Simulation summary

titanium (Ti) in No. 191, under uniaxial strain of +1% in the [0001] direction by MEAM (force field) => volume 18 Å3/atom [lab value: unstrained Ti (P63/mmc): volume 17.66 Å³/atom (diffraction)]